Computed values

- MoW₃ (#10), [001], [010] shear strain component = +4.5%: r2SCAN (remark: doubtful: the differences between the cells may be largely numerical noise or rounding) DOS within ~0.2 eV of E_F 0.423 states/eV per atom, mean carrier speed at the Fermi energy 8.004 10⁵ m/s
- C₁₂LiZn (#191), under biaxial strain of -1.6% in the (112̄0) plane: PBEsol DOS within ~0.4 eV of E_F 0.133 states/eV per atom
- Cl₁₆Ga₄Hg₁₁P₄ (#12), uniaxial strain ∥ [001]: +1%: PET-OMAD-S (machine-learned potential) atomic volume 29.5 Å³/atom; vs experiment: unstrained Cl16Ga4Hg11P4 (C2/m): volume 29.07 Å³/atom (293 K, diffraction)
- Ti3GeO8 (Cm): HSEsol calculated band gap 4.21 eV